DFT results

According to GGA-PBE, a neutral germanium-on-silicon antisite defect (Ge_Si) (next to 2 C) in Sn₂Si₃C₄Ge (space group Cm, No. 8) (calculated in a cell of 30 atoms) has a mean outward shift of the defect site's first shell of neighbours of 0.076 Å and a largest shift of a host atom of 0.083 Å.
According to GGA-PBEsol, a substitutional cadmium impurity at the indium site (Cd_In) (site 3 of 3) in ordered In₀.₅Al₀.₅N (space group P3m1, No. 156) (dopant: Cd, 16.7%) has a lattice constant a of 3.299 Å, a lattice constant c of 16.39 Å, a mean distance from the doped site to its 4 nearest neighbours of 2.201 Å and a change in volume per atom of -0.298 %.
According to AM05, SnSiGe₈C₂ (space group Cm, No. 8) has a volume of 19.9 Å³/atom.
At the GGA-PBE level, a (010)-oriented surface of ordered Hf₀.₅Zr₀.₅O₂ (space group P2₁/m, No. 11) (d_slab = 5.4 Å) shows an ionization energy of 4.96 eV.
At the GGA-PBEsol level, a (112̄0)-oriented surface of lithium calcium magnesium silicide (Li₄CaMgSi₂) (space group R3m, No. 160) (d_slab = 11.2 Å) shows an electron affinity of 3.43 eV.
At the SevenNet-l3i5 (machine-learned potential) level, YScN2 (space group P4/mmm) shows a lowest optical phonon at the zone centre (negative if imaginary) of 142.1 cm⁻¹.
According to BLYP, Ti₄C₃N (space group R3̄m, No. 166) (remark: doubtful: it includes the strain energy of another functional's geometry) has a formation energy of -1.23 eV/atom.
At the GGA-PBE level, a substitutional antimony impurity at the germanium site (Sb_Ge) in a sheet of GeCrTe₃ (on 1 of 6 sublattice sites) shows a net spin moment of the cell of 17 μB and a largest spin moment on one atom of 2.981 μB.
At the r²SCAN level, Al₃AsSb₂ (space group Imm2, No. 44) shows a formation energy of -0.36 eV/atom.
According to GGA-PBEsol, a (100)-oriented surface of strontium hafnium titanium oxide (Sr₂HfTiO₆) (space group I4/m, No. 87) (d_slab = 8.4 Å) has a mean distance to the nearest neighbour of 2.042 Å, a distance between the film's outermost nuclei of 7.633 Å and a shortest distance between two atoms of 1.762 Å.
According to LDA, the (010) surface of MgCd3O4 (space group Cm) (8.9 Å film) has an electron affinity of 5.28 eV.
According to SevenNet-l3i5 (machine-learned potential), a (010)-oriented surface of Ge₅SSeTe₃ (space group Cm, No. 8) (d_slab = 6.2 Å) has a surface energy of 0.30 J/m2.
According to GGA-PBEsol, ordered InP₀.₆As₀.₄ (space group R3m, No. 160) has a formation energy of -0.19 eV/atom.
According to LAK, the (10-10) surface of wurtzite MgTe (space group P63mc) (7.9 Å film) has a calculated band gap of 3.21 eV. In experiments on bulk MgTe (β, wurtzite, P63mc), the band gap is 3.49 eV (direct).
At the GGA-PBEsol level, ZrWCS (space group P-6m2) shows a lattice constant a of 3.298 Å and a lattice constant c of 11.69 Å.
According to PET-OMAD-S (machine-learned potential), the (110) surface of TiTaSi4 (space group C2/m) (3.4 Å film) has a surface energy of 2.22 J/m2.
At the r²SCAN level, a (0001)-oriented surface of TaGeSi (space group P3₂12, No. 153) (d_slab = 13.4 Å) shows a work function of 4.36 eV.
According to GGA-PBEsol, a (112̄0)-oriented surface of MgHgSeTe (space group R3m, No. 160) (d_slab = 8.9 Å) has a surface energy of 0.27 J/m2.
According to GGA-PBE, a (001)-oriented surface of Au₄Ag intermetallic (space group Immm, No. 71) (d_slab = 14.7 Å) has a calculated band gap of 0.00 eV.
According to GGA-PBEsol, a film, in (110) orientation, of HfCo intermetallic (thickness ~9 Å, Fe replacing the outermost Hf atoms) has a density of states within about 0.2 eV of the Fermi level of 0.878 states/eV per atom, a spin polarisation near the Fermi level of -34.61 % and a largest spin moment on one atom of 2.885 μB.
According to HSE06@PBE, a substitutional phosphorus impurity at the arsenic site (P_As) in proustite (Ag₃AsS₃) (on 1 of 4 sublattice sites) has a calculated widest gap near the Fermi level of 1.717 eV and a calculated gap between filled and empty levels of 1.717 eV. Experiment gives undoped Ag3AsS3 (proustite, R3c) a band gap of 1.85 eV (powder, diffuse reflectance spectroscopy).
According to GGA-PBE, a (010)-oriented surface of SiC (space group Cm, No. 8) (d_slab = 5.6 Å) has a surface energy of 1.36 J/m2. In experiments on SiC (phase not stated), the mean surface energy is 2.8 J/m² (ceramic).
At the revPBE+D3(BJ) level, a (112̄0)-oriented surface of In₂GaSbAs₂ (space group P3m1, No. 156) (d_slab = 6.6 Å) (remark: doubtful: it includes the strain energy of another functional's geometry) shows a surface energy of 0.75 J/m2.
At the GGA-PBE level, the (100) surface of LaLuS3 (space group P21/m) (13.7 Å film) shows a surface energy of 0.57 J/m2.